RbRhUSe3 [No. 63] was studied in r2SCAN+rVV10, where its magnitude of the Rh spin magnetic moment with spin-orbit coupling equals 0.25 μ_B and its magnitude of the U spin magnetic moment with spin-orbit coupling equals 1.41 μ_B.
Within r²SCAN, CaCu6Sn2 [No. 123] is found to have an average Bader volume per Ca atom of 14.9 Å³, an average Bader volume per Cu atom of 13.8 Å³ and an average Bader volume per Sn atom of 27.3 Å³.
SrPd2SiAs [No. 107] was studied in r²SCAN, where its electric field gradient V_zz at As equals 12.1 ×10²¹ V/m², its arsenic electric field gradient (EFG) asymmetry parameter equals 0.00, its size of the As NMR quadrupolar coupling C_Q equals 91.0 MHz and its As NQR frequency ν_NQR (highest line) equals 45.5 MHz.
Ti3O5 [No. 12] was studied in HSE06, where its computed minimum direct band gap equals 1.34 eV. In the lab, it shows a band gap of 0.14 eV.